First-principles data

Ti3PdC [I4/mcm]
functional: r²SCAN
Drude plasma frequency: 2.88 eV
root-mean-square Fermi velocity: 3.39 ×10⁵ m/s
ρλ: 20.7 ×10⁻¹⁶ Ω m²
smallest principal plasma frequency: 2.56 eV
ħω_p (max): 3.42 eV
ρ0λ along the best axis: 16.1 ×10⁻¹⁶ Ω m²

Sr2Pt4ZnGa3 [P-4m2]
functional: r²SCAN
Drude plasma frequency: 4.50 eV
root-mean-square Fermi velocity: 5.70 ×10⁵ m/s
ρλ: 14.6 ×10⁻¹⁶ Ω m²
smallest principal plasma frequency: 3.60 eV
ħω_p (max): 4.88 eV
ρ0λ along the best axis: 11.9 ×10⁻¹⁶ Ω m²

Ba3Au9Sn2 [Immm]
functional: r²SCAN
Drude plasma frequency: 3.58 eV
root-mean-square Fermi velocity: 6.11 ×10⁵ m/s
ρλ: 26.1 ×10⁻¹⁶ Ω m²
smallest principal plasma frequency: 3.22 eV
ħω_p (max): 3.93 eV
ρ0λ along the best axis: 21.3 ×10⁻¹⁶ Ω m²

Mo6PtGe [Pm-3]
functional: r²SCAN
Drude plasma frequency: 3.48 eV
root-mean-square Fermi velocity: 3.74 ×10⁵ m/s
ρλ: 17.3 ×10⁻¹⁶ Ω m²

La3Sb [Pm-3m]
functional: r2SCAN+rVV10
Drude plasma frequency: 4.86 eV
root-mean-square Fermi velocity: 5.10 ×10⁵ m/s
ρλ: 11.2 ×10⁻¹⁶ Ω m²

PdPtAu [P3m1]
functional: r²SCAN
Drude plasma frequency: 6.40 eV
root-mean-square Fermi velocity: 4.80 ×10⁵ m/s
ρλ: 7.00 ×10⁻¹⁶ Ω m²
smallest principal plasma frequency: 5.87 eV
ħω_p (max): 6.65 eV
ρ0λ along the best axis: 6.18 ×10⁻¹⁶ Ω m²

Co2NiGa3 [P-3m1]
functional: r²SCAN
Drude plasma frequency: 4.21 eV
root-mean-square Fermi velocity: 5.49 ×10⁵ m/s
ρλ: 16.0 ×10⁻¹⁶ Ω m²
smallest principal plasma frequency: 3.87 eV
ħω_p (max): 4.37 eV
ρ0λ along the best axis: 14.8 ×10⁻¹⁶ Ω m²

TlAgHgF6 [P42nm]
functional: r²SCAN
Drude plasma frequency: 0.53 eV
root-mean-square Fermi velocity: 1.65 ×10⁵ m/s
ρλ: 444 ×10⁻¹⁶ Ω m²

GdNiGa4 [Cmcm]
functional: r²SCAN
Drude plasma frequency: 4.19 eV
root-mean-square Fermi velocity: 6.19 ×10⁵ m/s
ρλ: 18.8 ×10⁻¹⁶ Ω m²
smallest principal plasma frequency: 3.00 eV
ħω_p (max): 4.91 eV
ρ0λ along the best axis: 14.0 ×10⁻¹⁶ Ω m²

Mg2Rh5CuSi2 [P4/mbm]
functional: r²SCAN
Drude plasma frequency: 3.37 eV
root-mean-square Fermi velocity: 3.99 ×10⁵ m/s
ρλ: 19.1 ×10⁻¹⁶ Ω m²
smallest principal plasma frequency: 2.65 eV
ħω_p (max): 4.49 eV
ρ0λ along the best axis: 11.1 ×10⁻¹⁶ Ω m²

Y2Sc2Ge2O [I4/mmm]
functional: r²SCAN
Drude plasma frequency: 2.51 eV
root-mean-square Fermi velocity: 3.72 ×10⁵ m/s
ρλ: 29.9 ×10⁻¹⁶ Ω m²
smallest principal plasma frequency: 2.16 eV
ħω_p (max): 2.68 eV
ρ0λ along the best axis: 26.8 ×10⁻¹⁶ Ω m²

Pd4PtSn10 [R-3m]
functional: r²SCAN
Drude plasma frequency: 5.62 eV
root-mean-square Fermi velocity: 9.11 ×10⁵ m/s
ρλ: 14.9 ×10⁻¹⁶ Ω m²
smallest principal plasma frequency: 5.04 eV
ħω_p (max): 5.88 eV
ρ0λ along the best axis: 13.5 ×10⁻¹⁶ Ω m²

Sr2ZnRuO6 [P21/c]
functional: r²SCAN
Drude plasma frequency: 1.38 eV
root-mean-square Fermi velocity: 1.38 ×10⁵ m/s
ρλ: 38.1 ×10⁻¹⁶ Ω m²
smallest principal plasma frequency: 1.31 eV
ħω_p (max): 1.46 eV
ρ0λ along the best axis: 35.3 ×10⁻¹⁶ Ω m²

multilayer Ti3C2 MXene
functional: r²SCAN
Drude plasma frequency: 2.83 eV
root-mean-square Fermi velocity: 3.73 ×10⁵ m/s
ρλ: 23.4 ×10⁻¹⁶ Ω m²
smallest principal plasma frequency: 2.04 eV
ħω_p (max): 3.15 eV
ρ0λ along the best axis: 19.0 ×10⁻¹⁶ Ω m²

Ta2NbSe4S2 [P3m1]
functional: r2SCAN+rVV10
Drude plasma frequency: 1.91 eV
root-mean-square Fermi velocity: 2.47 ×10⁵ m/s
ρλ: 38.4 ×10⁻¹⁶ Ω m²
smallest principal plasma frequency: 1.23 eV
ħω_p (max): 2.17 eV
ρ0λ along the best axis: 29.9 ×10⁻¹⁶ Ω m²

In2Rh2O7 [Fd-3m]
functional: r²SCAN
Drude plasma frequency: 1.41 eV
root-mean-square Fermi velocity: 1.51 ×10⁵ m/s
ρλ: 40.8 ×10⁻¹⁶ Ω m²
transport spin polarization Pt: -100 %

Cu7Zn4Ge [P-1]
functional: r²SCAN
Drude plasma frequency: 7.34 eV
root-mean-square Fermi velocity: 10.3 ×10⁵ m/s
ρλ: 9.78 ×10⁻¹⁶ Ω m²
smallest principal plasma frequency: 6.76 eV
ħω_p (max): 7.92 eV
ρ0λ along the best axis: 8.67 ×10⁻¹⁶ Ω m²

delta′-NbN [P63/mmc]
functional: r²SCAN
Drude plasma frequency: 3.10 eV
root-mean-square Fermi velocity: 4.76 ×10⁵ m/s
ρλ: 25.1 ×10⁻¹⁶ Ω m²
smallest principal plasma frequency: 2.92 eV
ħω_p (max): 3.42 eV
ρ0λ along the best axis: 20.0 ×10⁻¹⁶ Ω m²
expt.: NbN (Fm-3m): plasma energy 9.15 eV (film, Drude-Lorentz fit to a published dielectric function)

Sr2PdPt3Al4 [P-4m2]
functional: r²SCAN
Drude plasma frequency: 4.58 eV
root-mean-square Fermi velocity: 5.91 ×10⁵ m/s
ρλ: 14.5 ×10⁻¹⁶ Ω m²
smallest principal plasma frequency: 3.38 eV
ħω_p (max): 5.08 eV
ρ0λ along the best axis: 11.4 ×10⁻¹⁶ Ω m²

Ca3Mg7Ag2 [R-3m]
functional: r²SCAN
Drude plasma frequency: 4.71 eV
root-mean-square Fermi velocity: 6.31 ×10⁵ m/s
ρλ: 15.5 ×10⁻¹⁶ Ω m²
smallest principal plasma frequency: 4.48 eV
ħω_p (max): 5.14 eV
ρ0λ along the best axis: 13.2 ×10⁻¹⁶ Ω m²

Mg3Ga3Sn [P63/m]
functional: r²SCAN
Drude plasma frequency: 5.68 eV
root-mean-square Fermi velocity: 7.70 ×10⁵ m/s
ρλ: 12.5 ×10⁻¹⁶ Ω m²
smallest principal plasma frequency: 5.19 eV
ħω_p (max): 6.54 eV
ρ0λ along the best axis: 9.91 ×10⁻¹⁶ Ω m²

SrPt3As [I4mm]
functional: r²SCAN
Drude plasma frequency: 3.48 eV
root-mean-square Fermi velocity: 3.51 ×10⁵ m/s
ρλ: 15.3 ×10⁻¹⁶ Ω m²
smallest principal plasma frequency: 3.27 eV
ħω_p (max): 3.86 eV
ρ0λ along the best axis: 11.8 ×10⁻¹⁶ Ω m²

TiCo2Ga5 [I4/mmm]
functional: r²SCAN
Drude plasma frequency: 3.01 eV
root-mean-square Fermi velocity: 3.16 ×10⁵ m/s
ρλ: 19.2 ×10⁻¹⁶ Ω m²
smallest principal plasma frequency: 2.41 eV
ħω_p (max): 3.27 eV
ρ0λ along the best axis: 16.4 ×10⁻¹⁶ Ω m²

NiRh2B2 [C2/c]
functional: r²SCAN
Drude plasma frequency: 3.74 eV
root-mean-square Fermi velocity: 3.12 ×10⁵ m/s
ρλ: 11.9 ×10⁻¹⁶ Ω m²
smallest principal plasma frequency: 3.15 eV
ħω_p (max): 4.53 eV
ρ0λ along the best axis: 8.76 ×10⁻¹⁶ Ω m²